DFT results

compound, space group, case, experiment, theory, remark, result
Ga2SiO, "I-42d, No. 122", -, -, BEEF-vdW, -, density of states within about 0.2 eV of the Fermi level 0.098 states/eV per atom
C9H7Bi3, "P-1, No. 2", -, -, DFT (LDA), doubtful: it includes the strain energy of another functional's geometry, formation energy 0.45 eV/atom
ScInSe2, "P-3m1, No. 164", -, -, DFT-PBEsol, -, shear modulus (Hill average) 21.99 GPa; Young's modulus (Hill average) 56.97 GPa; elastic constant C11 76.27 GPa; elastic constant C12 26.90 GPa; elastic constant C13 29.80 GPa; elastic constant C33 94.12 GPa
Y2O2Te, "I4/mmm, No. 139", +1% biaxial strain in the (110) plane, -, optB88-vdW, -, "hole mass (harmonic mean over directions) 0.445 m_e; energy relative to the unstrained cell 2.003 meV/atom; mean in-plane stress, positive in tension 1.637 GPa"
SrAcFeO4, "I4mm, No. 107", spins parallel, -, DFT-r2SCAN, -, magnetic moment 0.65 μB/atom
C12H8AgN5O3, "C2, No. 5", -, -, vdW-DF, doubtful, electron effective mass 2.96 m_e
InGaO3, Cmc21, +2% biaxial strain in the (010) plane, "unstrained InGaO3 (β-Ga2O3 type, C2/m): band gap = 3.3 eV (approximate)", HSE06+D3, -, "calculated smallest direct gap 3.278 eV; energy relative to the unstrained cell 8.656 meV/atom; mean in-plane stress, positive in tension 5.542 GPa"
A-type Gd2O3, -, +5.4% shear strain between [11-20] and [1-100], -, PET-OMat-S (machine-learned potential), -, energy relative to the unstrained cell 5.834 meV/atom; shear stress 2.477 GPa
Y4Ti3O12, "R-3, No. 148", -, -, LAK, doubtful: it includes the strain energy of another functional's geometry, formation energy -3.69 eV/atom
Ce2CuRuSi2, "P-4m2, No. 115", -, -, DFT-PBEsol, -, volume 18.5 Å³/atom
Na2MnTeO6, "R3, No. 146", spins alternating (10-10) planes, -, TM, doubtful: it includes the strain energy of another functional's geometry, energy relative to the ferromagnetic start 1.84 meV per Mn atom
TiCoNi, "I4mm, No. 107", at 7.5 GPa, -, DFT-PBEsol, -, lattice constant a 2.925 Å; lattice constant c 8.070 Å; density 7.962 g/cm³; mean distance to the nearest neighbour 2.445 Å; mean distance from the Ni site to its 10 nearest neighbours 2.520 Å
Ga2S3, "I41md, No. 109", "+2% uniaxial strain along [001], other dimensions held", -, mTASK, -, hole mass (harmonic mean over directions) 0.777 m_e
Co2Ti3Al3, "P4/mmm, No. 123", -, -, PBEsol+DMFT, -, calculated band gap 0.00 eV
CrPt2Al, P4/mmm, -, -, DFT-PBEsol, -, formation energy -0.56 eV/atom
Pt3Pb3STe5, Cm, -, -, DFT-HSE06, -, calculated band gap 0.00 eV
TaCo3, "I4/mmm, No. 139", on the lattice of TaIr3, -, DFT-r2SCAN, -, magnetic moment 0.71 μB/atom
SiCP2, "Pmn21, No. 31", -, -, HSE06+D3(BJ), doubtful, calculated band gap 0.28 eV
YTaO4, Cmc21, -, "YTaO4 (P2/c): Young's modulus = 182 GPa (film, nanoindentation)", DFT-r2SCAN, -, hole mass (harmonic mean over directions) 2.110 m_e; shear modulus (Hill average) 74.99 GPa; Young's modulus (Hill average) 186.2 GPa; Poisson's ratio (Hill average) 0.241; longitudinal speed of sound in a polycrystal 5.596 km/s
BaAuSn, "P-6m2, No. 187", -, -, DFT (LDA), -, formation energy -0.73 eV/atom
Cs2ThCl6, Fm-3m, -, -, DFT-PBEsol, doubtful, hole mass (harmonic mean over directions) 2.493 m_e
SeO2, P42/mbc, +6.75% shear strain between [110] and [001], -, BLYP+D3, -, calculated band gap 3.30 eV
Hf2NbIn, "Cmcm, No. 63", -, -, PET-OMat-S (machine-learned potential), -, lowest optical phonon at the zone centre (negative if imaginary) 69.82 cm⁻¹
AgPAsN, "C2, No. 5", C2 order with 36% unlike pairs, -, rMS-RPBEl, "doubtful: the cells may differ in a second way, such as a distortion that only some of them made, so their differences needn't come from the stated change", density of states within about 0.4 eV of the Fermi level 0.206 states/eV per atom
AlB5N6, P3m1, -3.6% biaxial strain in the (10-10) plane, -, DFT-PBEsol, -, volume 6.2 Å³/atom
ScNiGa, P-62m, on the lattice of ScPdGa, -, DFT-r2SCAN, -, mean distance to the nearest neighbour 2.677 Å; mean distance from the Ni site to its 9 nearest neighbours 2.743 Å
CoAsS3, "C2/m, No. 12", on the lattice of CoPS3, -, r²SCAN+rVV10, -, mean distance to the nearest neighbour 2.236 Å; mean distance from the As site to its 4 nearest neighbours 2.358 Å
1T-HfS2, -, +1% uniaxial strain along [0001], -, vdW-DF-C09, -, "hole mass (harmonic mean over directions) 0.667 m_e; energy relative to the unstrained cell 0.318 meV/atom; uniaxial stress, positive in tension 0.435 GPa"
Y2Co4Si3P, "P4mm, No. 99", -2% uniaxial strain along [110], -, DFT-PBEsol, -, magnetic moment 0.05 μB/atom
BiMnO3, "R3m, No. 160", -, -, DFT-PBEsol, -, formation energy -1.48 eV/atom
VGe2, "I4/mmm, No. 139", -, -, PET-OMAD-S (machine-learned potential), -, shear modulus (Hill average) 99.64 GPa; Young's modulus (Hill average) 241.3 GPa; elastic constant C11 213.0 GPa; elastic constant C12 124.8 GPa; elastic constant C13 73.12 GPa; elastic constant C33 284.0 GPa
C40 TiSi2, P6222, +1% uniaxial strain along [1-100], "TiSi2 (P6422): a = 4.69, c = 6.49 Å (film, Bragg-Brentano X-ray diffraction); unstrained TiSi2 (orthorhombic, Fddd): density = 4.13 g/cm³ (X-ray density)", DFT-r2SCAN, -, lattice constant a 4.739 Å; lattice constant c 6.556 Å; density 4.088 g/cm³; mean distance to the nearest neighbour 2.565 Å; shortest distance from Ti to its first shell of neighbours 2.585 Å; longest distance from Ti to its first shell of neighbours 2.787 Å